Calculated properties

B2 SrTe by r2SCAN → calculated electronic band gap 0.91 eV; vs measured: SrTe (Fm-3m): smallest direct gap = 3.6 eV (optical spectroscopy)
Y2Zn4Al3Ga (C222) by r2SCAN → calculated electronic band gap 0.00 eV